First-principles data

With DFT-PBEsol, we obtain for CsInS2 (space group I-4m2) a bulk modulus of 35 GPa.
With DFT-PBEsol, we obtain for CaBeZn₂O₄ (space group I-42m) a formation energy of -2.1 eV per atom.
With optB86b-vdW, we obtain for Cu₃In₂AlO₆ (space group C2/m) a calculated band gap of 0.9 eV.
With DFT-r2SCAN, we obtain for Ge₃P₄ (space group P-43m) a formation energy of 0.0 eV per atom.
With DFT-HSE06, we obtain for Y₂ZrScP₂ (space group Immm) a volume of 21 Å³ per atom.
Calculations on wurtzite boron phosphide with DFT (LDA) yield a lowest optical phonon at the zone centre (negative if imaginary) of 213.0 cm⁻¹.
With PET-OMat-S+D3(BJ) (machine-learned potential), we obtain for LiSbSe2 (space group R-3m) a shear modulus (Hill average) of 26.30 GPa, a Young's modulus (Hill average) of 66.24 GPa, an elastic constant C11 of 86.33 GPa, an elastic constant C12 of 29.25 GPa, an elastic constant C13 of 29.31 GPa and an elastic constant C33 of 66.89 GPa.
Calculations on La₂GaSi (space group Pmc2₁) with DFT-HSE06 yield a formation energy of -0.8 eV per atom.
Calculations on SiSSe (space group Ima2) with r2SCAN-L yield a calculated band gap of 2.4 eV.
With DFT-PBEsol, we obtain for CsRbSb2F8 (space group C2) (remark: doubtful) a lattice constant c of 7.838 Å.
Calculations on Li3CuCl4 (space group I-42m) with DFT-HSE06 yield a calculated band gap of 4.6 eV.
Calculations on Ca₂ZnNi₂ (space group C2/m) with PET-OMat-S (machine-learned potential) yield a volume of 19 Å³ per atom.
Calculations on Cd2Hg2ZnS5 (space group I-4m2) with DFT-PBEsol yield an elastic Debye temperature of 208.6 K.
Calculations on Sc₃Ir₂Zn (space group P4/mmm) with DFT-HSE06 yield a volume of 17 Å³ per atom.
Calculations on AgCuHgGeTe₄ (space group I-4) with DFT-r2SCAN yield a lowest optical phonon at the zone centre (negative if imaginary) of 27.52 cm⁻¹.
Calculations on Nb₄AgPd (space group Cmmm) with WC yield a density of states within about 0.4 eV of the Fermi level of 0.691 states/eV per atom.
Calculations on CuBS₂ (space group I-42d) (+4.5% uniaxial strain along [001]) with DFT-PBEsol yield a volume of 14 Å³ per atom.
Calculations on ordered Hg₀.₂Zn₀.₈Te (space group I-4m2) with DFT-r2SCAN yield a volume of 30 Å³ per atom.
Calculations on InAl4P4As (space group R3m) (+2% uniaxial strain along [1-100], other dimensions held) with DFT-r2SCAN yield a static dielectric constant of 10.
With DFT-HSE06, we obtain for Rb2Ca2PAs (space group P4mm) a density of 2.891 g/cm³, a mean distance to the nearest neighbour of 3.105 Å, a lattice constant a of 5.106 Å, a lattice constant c of 7.865 Å and a mean distance from the Rb site to its first shell of neighbours of 3.479 Å.
In the lab, HgTe (F-43m) shows a volume of 33.85 Å³/atom (diffraction). With PET-MAD-S 1.6+D3(BJ) (machine-learned potential), we obtain for mercury telluride (HgTe) (space group P4₂/mnm) a volume of 37 Å³ per atom.
Calculations on Mn₂FeCoHfZrSi₄ (space group P2) with DFT-HSE06 yield a calculated band gap of 0.0 eV.
Calculations on Na2PtI6 (space group R-3) with rVV10 yield a hole mass (harmonic mean over directions) of 0.540 m_e, a shear modulus (Hill average) of 8.10 GPa, a Young's modulus (Hill average) of 21.20 GPa, an elastic constant C11 of 30.64 GPa and an elastic constant C12 of 13.03 GPa.
With DFT-PBEsol, we obtain for BaInAl₃ (space group F222) (remark: doubtful) a density of states within about 0.4 eV of the Fermi level of 0.287 states/eV per atom.